First-principles data

HSE06+D3 run on GdAgGe [P-62m] finished: Debye characteristic temperature = 320 K
r2SCAN+D3 run on hexagonal LaBr₃ [P6₃/m] finished: heat of formation = -2.31 eV per atom [expt.: formation enthalpy -218.7 kcal/mol, or -2.371 eV/atom]
SCAN run on diamond cubic Si [Fd3̄m] finished: average volume per atom = 20.0 Å3/atom [expt.: volume 20.02 Å³/atom (diffraction)]
BLYP run on rhombohedral Na₃Li(SO₄)₂·6H₂O [R3c] finished: calculated minimum direct band gap = 4.92 eV
r2SCAN+U run on orthorhombic Ba₂YCu₃O₇ [Pmmm] finished: isotropic modulus of rigidity = 64.0 GPa, isotropic Young's modulus = 163 GPa, ν_iso = 0.276, second-order elastic constant C11 = 235 GPa, second-order elastic constant C12 = 121 GPa, second-order elastic constant C13 = 59.9 GPa [expt.: shear modulus 63.09 GPa (powder, 0 K, ultrasonic pulse-echo), Young's modulus 189 GPa (orthorhombic, 300 K, TSMG-textured, AFM force spectroscopy), Poisson's ratio 0.26]
GGA-PBE run on monoclinic WCl₄ [C2/m] finished: heat of formation = -0.89 eV per atom [expt.: formation enthalpy -443.1 kJ/mol (298 K)]
vdW-DF3-opt2 run on orthorhombic MgFe₂O₄ [Imma] finished: average volume per atom = 10.3 Å3/atom [expt.: MgFe2O4 (P4122): volume 9.98 Å³/atom (diffraction)]
optB86b-vdW run on ilmenite-type MgTiO₃ finished: calculated bandgap = 3.60 eV [expt.: band gap 3.7 eV (geikielite)]
rev-vdW-DF2 run on columbite NiNb₂O₆ (remark: in its own antiferromagnetic order) finished: total magnetic moment per atom = 0.00 Bohr magnetons per atom
rev-vdW-DF2 run on scacchite (MnCl2) [R-3m] finished: heat of formation = -1.22 eV per atom [expt.: formation enthalpy -115.2 kcal/mol (CdCl2 type, 298 K)]
RPBE run on tetragonal SrFe₂As₂ [I4/mmm] (remark: the same as without the splitting, since it is a metal in RPBE) finished: highest phonon frequency as q → 0 including the nonanalytic term = 257 cm-1
RPBE run on hexagonal BaFe₁₂O₁₉ [P6₃/mmc] finished: total magnetic moment per atom = 0.62 Bohr magnetons per atom [expt.: saturation moment per atom 0.622 μB (M-type hexagonal ferrite, per formula unit, at 0 K)]